DFT results

At the HSE06 level, Sm2SCl4 (space group C2/c, No. 15) (remark: 4f levels left out) shows a calculated least direct gap of 4.64 eV.

According to HSE06, BaCuCmTe3 (space group Cmcm, No. 63) has a calculated least direct gap of 1.48 eV.

At the r²SCAN level, Rb3NpF6 (space group P21/c, No. 14) shows a calculated least direct gap of 1.08 eV and a calculated band gap with spin-orbit coupling of 0.75 eV.

At the HSE06 level, C16H14BrNO2S2 (space group P-1, No. 2) shows a calculated least direct gap of 2.94 eV and a calculated band gap with spin-orbit coupling of 2.87 eV.

According to HSE06, TlMnSbCl6 (space group P312, No. 149) has a calculated least direct gap of 3.92 eV and a calculated band gap with spin-orbit coupling of 3.56 eV.

According to HSE06, CsScCl4 (space group Pbcn) has a calculated least direct gap of 5.61 eV and a calculated band gap with spin-orbit coupling of 5.60 eV.

At the HSE06 level, K3BiHg2O6 (space group C2/m, No. 12) shows a calculated least direct gap of 2.69 eV, a calculated band gap with spin-orbit coupling of 2.37 eV and a calculated least direct gap with spin-orbit coupling of 2.70 eV.

At the HSE06 level, AgMgGe2O6 (space group C2/c, No. 15) shows a calculated least direct gap of 1.96 eV.

At the HSE06 level, KCe2NbO6 (space group C2/m) shows a calculated least direct gap of 2.87 eV.

At the HSE06 level, PdAsO4·H2O (space group C2/c, No. 15) shows a calculated least direct gap of 2.84 eV.

At the r²SCAN level, AgSO4 (space group P-1) shows a calculated least direct gap of 0.65 eV.

According to HSE06, C2N3S3 (space group P21/c, No. 14) has a calculated least direct gap of 1.56 eV.

According to HSE06, CsZnScTe2Se (space group Cmcm) has a calculated least direct gap of 1.82 eV, a calculated band gap with spin-orbit coupling of 1.63 eV and a calculated least direct gap with spin-orbit coupling of 1.63 eV.

According to HSE06, FrGdCdSe3 (space group Cmcm, No. 63) has a calculated least direct gap of 2.97 eV and a calculated band gap with spin-orbit coupling of 2.74 eV.

At the HSE06 level, RuSi4P4 (space group P1, No. 1) shows a calculated least direct gap of 2.43 eV and a calculated band gap with spin-orbit coupling of 2.21 eV. When it is measured, the optical gap is 1.9 eV (at an unstated temperature, by diffuse reflectance).

At the HSE06 level, Na2GaVF8 (space group Cmmm, No. 65) shows a calculated least direct gap of 3.69 eV.